Simulation summary

BaCaCu2Si2 (space group P-3m1) | SevenNet-l3i5 (machine-learned potential) | frequency of the lowest Γ-point optical mode (negative values denote imaginary frequencies) 67.29 1/cm
K2IrO4 (space group C2/m) | vdW-DF-cx | density of states within about 0.4 eV of the Fermi energy 0.496 states/eV per atom | spin polarization near E_F 44.67 %
Mg4PdAg2 (space group R-3m), neutral Mg-on-Pd antisite (Mg_Pd), 28-atom supercell | optB88-vdW | density of states within about 0.4 eV of the Fermi energy 0.302 states/eV per atom
CaYPd4Al2 (space group P-6m2), (11-20) surface, 8.6 Å film | PBEsol | γ_surf 1.4 J/m2
Y3InO6 (space group R-3), Zn atom occupying an In lattice site (Zn_In) (site 2 of 2), sublattice concentration 1/4 | HSE06 | calculated widest gap in the density of states around E_F 4.535 eV | calculated E_LUMO − E_HOMO 0.522 eV | net spin magnetic moment per cell 1 Bohr magnetons | highest spin magnetic moment among all atomic sites 0.126 Bohr magnetons [lab value: Y1.5In0.5O3 (alloy, Ia-3): band gap 4.7 eV (film, UV-vis transmission)]
magnesium metagermanate ilmenite | HSE06 | calculated smallest direct gap 6.150 eV [lab value: MgGeO3 (Pbca): optical gap 5.68 eV (polycrystal, 295 K, diffuse reflectance)]
HfZrTiS4Se2 (space group Cm) | r²SCAN+D3(BJ) | volume per atom 22 Å³ per atom
platinum(II) sulfide (space group P42/m), Bi atom occupying a Pt lattice site (Bi_Pt) (site 1 of 3), 6.25% Bi-doped | r2SCAN | unit-cell parameter a 6.516 Å | lattice constant c 6.665 Å | avg. dopant–NN distance (4 neighbors) 2.660 Å | per-atom volume change ΔV/V_0 2.779 %
SrInN (space group P4/nmm) | PBEsol | volume per atom 20 Å³ per atom
keatite (SiO2) (space group P43212), Ir substituting for Si (site 1 of 2), 1 in 12 | PBEsol (remark: doubtful: the run may have ended in a false, metastable or unconverged electronic or spin state) | substitution energy E_sub 9.9 eV
Ge2Si7C (space group R3m), (11-20) surface, 5.6 Å film | vdW-DF (remark: doubtful: it includes the strain energy of another functional's geometry) | γ_surf 1.0 J/m2
Ca3Al2Si2 (space group Immm) | r²SCAN+rVV10 | density of states within about 0.2 eV of the Fermi energy 0.253 states/eV per atom